DFT results

hcp Cu (at p = 9 GPa) was studied in GFN1-xTB (tight binding), where its lowest optical phonon at the zone centre (negative if imaginary) equals 84.03 cm⁻¹.
Within DFT (PBEsol), a two-dimensional (2D) nanosheet of Mo2S6W is found to have a computed band gap of 1.81 eV.
Within optB88-vdW, ordered Hf0.5Ti0.5Te2 [P-3m1, No. 164] is found to have a density of states within about 0.2 eV of the Fermi level of 0.393 states/eV per atom.
CdHgMgS3 [P3m1, No. 156] was studied in DFT (PBEsol), where its volume equals 24.3 Å³/atom.
Within DFT (PBEsol), CrTe2 [Pa-3, No. 205] (↑↓↑↓ spin stacking of (001) planes) is found to have a net moment of 0.00 μB/atom. In experiments on CrTe2 (P-3m1), the saturation moment per atom is 0.7 μB (magnetisation).
Within PBE+D3(BJ), CdS6Zn5 [Amm2, No. 38] is found to have a density of 3.826 g/cm³, a mean distance to the nearest neighbour of 2.247 Å, a lattice constant a of 6.842 Å, a lattice constant b of 3.879 Å, a lattice constant c of 20.66 Å and a mean distance from the S site to its first shell of neighbours of 2.254 Å.
C2Ni7Y3 [P63/mmc, No. 194] was studied in DFT (PBE), where its energy of formation equals -0.26 eV/atom.
FeNbO6Pb2 [P4/mmm, No. 123] was studied in DFT (PBE), where its volume equals 13.0 Å³/atom.
Within DFT (PBEsol), ClF2NTi2 [Pmmm, No. 47] (-1% uniaxial deformation along [010]) is found to have a density of states within about 0.2 eV of the Fermi level of 0.428 states/eV per atom, an energy relative to the unstrained cell of 2.313 meV/atom and a uniaxial stress, positive in tension of -4.082 GPa.
Within DFT (PBEsol), SnS [P-6m2] is found to have a density of 5.376 g/cm³, a mean distance to the nearest neighbour of 2.881 Å, a lattice constant a of 3.784 Å, a lattice constant c of 3.754 Å and a mean distance from the Sn site to its 6 nearest neighbours of 2.881 Å. Measurements on SnS (orthorhombic, Pnma) find a density of 5.22 g/cm³ (298 K).
Within DFT-LDA, AlO3Sc [P63/mmc, No. 194] is found to have a mean electron mass of 1.30 m_e.
Within MACE-MPA-0 (machine-learned potential), PtSn4 [Ccce] (+2% biaxial strain in the (001) plane) is found to have a volume of 25.1 Å³/atom. Measurements on unstrained PtSn4 (Ccce) find a volume of 23.39 Å³/atom (diffraction).